Calculated properties

## zinc-blende LiF (F-43m)
r2SCAN results
atomic volume: 10 Å^3/atom
measured: LiF (Fm-3m): volume 8.17 Å³/atom (diffraction)

## Pb4MgTeSe4 (I4/m), in the unit cell of Pb4CdTeSe4
r2SCAN results
mean distance to the closest neighbouring atom: 2.897 Å
mean bond length between the Mg site and its 6 nearest neighbours: 2.913 Å

## KLaTl2I6 (R3)
HSE06 results
softest optical mode frequency at q = 0 (negative if unstable): 23.07 1/cm

## Mg3CdTe4 (P-43m), -1% uniaxial strain along [111]
PET-MAD-S 1.6 (machine-learned potential) results
atomic volume: 34 Å^3/atom

## Fe2PtPd (Cmmm)
MS0 results
atomic volume: 13 Å^3/atom

## ScCuSi (Cmcm)
BEEF-vdW results
atomic volume: 16 Å^3/atom

## Ti3V3Al2C4 (P-3m1)
PET-MAD-S 1.6 (machine-learned potential) results
arithmetic mean of the Voigt and Reuss shear moduli: 135.4 GPa
polycrystalline Young's modulus (Hill): 316.5 GPa
elastic stiffness coefficient c11: 334.2 GPa
elastic stiffness coefficient c12: 62.65 GPa
elastic stiffness coefficient c13: 80.50 GPa
elastic stiffness coefficient c33: 317.6 GPa

## LaZr2Ir2 (I4/mmm), at 2 GPa
r2SCAN results
calculated band gap: 0.0 eV

## InGa2Al2Sb5 (I-4m2)
r2SCAN results
bulk modulus K: 53 GPa

## MgZn3S2Se2 (R3m), -0.5% uniaxial strain along [0001]
r²SCAN+D3(BJ) results
atomic volume: 22 Å^3/atom

## Al2In2N2PAs (Pmm2), biaxially strained by +2% in the (100) plane
PBEsol results
softest optical mode frequency at q = 0 (negative if unstable): 82.17 1/cm

## c-boron phosphide, uniaxial [001] strain of -2.4%, laterally clamped
HSE06 results
calculated band gap: 1.5 eV
measured: unstrained BP (F-43m): band gap 2.1 eV

## Ir3Ga2Al (P4/mmm)
TM results
remark: doubtful: the cell isn't fully relaxed
atomic volume: 14 Å^3/atom

## K2NaN9 (C2/m)
PBEsol results
remark: doubtful
electron band mass: 1.42 mₑ

## PdCu2In (P4/mmm)
LDA results
atomic volume: 14 Å^3/atom

## MgZnCdSe3 (P1)
HSE06 results
calculated smallest direct gap: 2.499 eV